First-principles data

| Compound | Space group | System | Functional | Calculated band gap [eV] | expt. |
|---|---|---|---|---|---|
| Al5As2Sb3 | I-4m2 | -2% biaxial strain parallel to (001) | HSE06 | 1.42 | - |
| Hf4CoPd | P4/mmm | - | PBEsol+DMFT | 0.00 | - |
| W3TaSe4Te4 | Pmm2 | - | rVV10 | 0.00 | - |
| GeS2 | P4_2/nmc | - | HSE06+D3(BJ) | 2.37 | GeS2 (phase not stated): band gap = 3.4 eV |
| SrSi2 | P6_3/mmc | - | HISS | 0.00 | SrSi2 (P4332): band gap = 0.04 eV (polycrystal, electrical transport) |
| GaAl2PAs2 | P3m1 | at 4 GPa | GGA-PBEsol | 1.06 | - |
| K2PtS2 | Immm | - | HSE06 | 2.39 | - |
| RbKO | F-43m | - | DD-PBE0 | 3.88 | - |
| InGeI2Br | Cm | - | B1WC | 2.22 | - |
| rutile GeO2 | - | - | SOGGA | 1.65 | band gap = 4.68 eV (rutile) |
| InAlPSb | R3m | lattice parameters set to InAlAsSb values | HSE06 | 0.20 | - |
| Ga2Al3P3As2 | R3m | -1% biaxial strain parallel to (0001) | GGA-PBEsol | 1.02 | - |
| Ga3AlP4 | Pmm2 | - | M06-SX | 2.28 | - |
| Cu2ZnPbS4 | I-42m | - | r2SCAN+D3(BJ) | 0.00 | - |
| FrRb2TaO4 | I-42m | +2% biaxial strain parallel to (001) | DD-PBE0 | 6.56 | - |
| InBN2 | P-4m2 | ε_biax = +1.5% in the (110) plane, all other strains zero | HSE06 | 1.78 | - |